First-principles data

We ran r²SCAN on Sr2CoAl2O7 [P-421m] and found that its mean atomic volume is 14 Å³ per atom.
When As2TeSe2 [C2] is calculated with rev-vdW-DF2, the mean atomic volume is 27 Å³ per atom.
Measurements on PbSeO3 (P21/m) find a volume of 16.00 Å³/atom (diffraction). When PbSeO3 [P21/c] is calculated with GGA-PBE, the mean atomic volume is 18 Å³ per atom.
When Na2TlAg3S3 [P21/m] is calculated with r2SCAN+rVV10, the mean atomic volume is 22 Å³ per atom.